Calculated properties

With MACE-MPA-0 (machine-learned potential), we obtain for NbRhAu (#107) a cell volume per atom of 17 Å³/atom.
With DFT-r2SCAN, we obtain for IrMn (P4/mmm) a cell volume per atom of 14 Å³/atom. Experiment gives IrMn (P4/mmm) a volume of 13.53 Å³/atom (diffraction).
Calculations on Cs2ReF2I4 (#139) with BEEF-vdW yield a cell volume per atom of 42 Å³/atom.
Calculations on TiCoPtAl (#119) with EAM (force field) (remark: doubtful: it relaxed to a cell whose proportions differ from the given one's by over 8%) yield a cell volume per atom of 15 Å³/atom.
With PET-OMat-S (machine-learned potential), we obtain for half-Heusler YNiSb a cell volume per atom of 21 Å³/atom. Experiment gives it a volume of 20.96 Å³/atom (diffraction).
Calculations on LiAlSnSe4 (I-4) with PET-MAD-S 1.6 (machine-learned potential) yield a cell volume per atom of 27 Å³/atom.
With MS0, we obtain for Ti5W (P6/mmm) a cell volume per atom of 17 Å³/atom.
With MS-B86bl, we obtain for MgGe2 (#139) a cell volume per atom of 19 Å³/atom.
Calculations on In2NP (R3m) with DFT-r2SCAN yield a cell volume per atom of 20 Å³/atom.
With MACE-MPA-0 (machine-learned potential), we obtain for MgCu2TiSe4 (#82) a cell volume per atom of 24 Å³/atom.
With DFT-r2SCAN, we obtain for MoNi3Si5 (#156) a cell volume per atom of 13 Å³/atom.
Calculations on Mg5ZnSTe5 (#156) with DFT (LDA) yield a cell volume per atom of 30 Å³/atom.
With DFT-r2SCAN, we obtain for BeTl2GeTe4 (#42) a cell volume per atom of 30 Å³/atom.
Calculations on BaCdO2 (#123) with DFT-PBEsol yield a cell volume per atom of 17 Å³/atom. When BaCdO2 (Pnma) is measured, the volume is 16.86 Å³/atom (diffraction).
Calculations on Fe5CoNi4 (Cmmm) with EAM (force field) yield a cell volume per atom of 11 Å³/atom.
With DFT-PBEsol, we obtain for NiAg8In5 (Amm2) (at 5 GPa) a cell volume per atom of 17 Å³/atom.
Calculations on ScAlPAs (#8) with DFT-PBEsol yield a cell volume per atom of 20 Å³/atom.
Calculations on C8H12 (#15) with rVV10 yield a cell volume per atom of 8 Å³/atom. Experimentally, it has a volume of 8.51 Å³/atom (103 K, diffraction).
Calculations on LaPdP (#194) with WC yield a cell volume per atom of 21 Å³/atom.
With DFT-r2SCAN, we obtain for CaCoNiSi2 (#119) a cell volume per atom of 15 Å³/atom.
With PET-OMat-S (machine-learned potential), we obtain for Mg2CdHgTe4 (#82) (-3% biaxial strain in the (001) plane) a cell volume per atom of 35 Å³/atom.
Calculations on Hf7Mo (#123) with AM05 yield a cell volume per atom of 21 Å³/atom.
Calculations on PbGeSi4N8 (#82) with GFN1-xTB (tight binding) yield a cell volume per atom of 12 Å³/atom.
Calculations on Ti2Co3NiSiGe3 (P1) (-1% uniaxial strain along [100]) with DFT-PBEsol yield a cell volume per atom of 13 Å³/atom.
Calculations on Sc2S3 (Fddd) (at 1 GPa) with r2SCAN+D3(BJ) yield a cell volume per atom of 21 Å³/atom.
Calculations on LuCuO2 (#166) (-0.8% uniaxial strain along [1-100]) with DFT-HSE06 yield a cell volume per atom of 15 Å³/atom.
With DFT-HSE06, we obtain for Ni3Ga (I4/mmm) (-1.5% uniaxial strain along [110]) a cell volume per atom of 11 Å³/atom.
With PET-OMat-S (machine-learned potential), we obtain for NbMoSiC3 (#156) a cell volume per atom of 13 Å³/atom.
Calculations on MnSn2TaO8 (#44) with MACE-MPA-0 (machine-learned potential) yield a cell volume per atom of 12 Å³/atom.
With MACE-MPA-0+D3(BJ) (machine-learned potential), we obtain for LaSiTe3 (#162) a cell volume per atom of 34 Å³/atom.
Calculations on Cu3As2O8 (P-1) with DFT-r2SCAN (remark: not the ground state) yield a cell volume per atom of 12 Å³/atom. As measured, Cu3As2O8 (P21/c) has a volume of 11.89 Å³/atom (diffraction).
Calculations on Ni3Sn4 (C2/m) (-2.4% uniaxial strain along [100]) with DFT-PBEsol yield a cell volume per atom of 17 Å³/atom. Experiment gives unstrained Ni3Sn4 (C2/m) a volume of 17.86 Å³/atom (diffraction).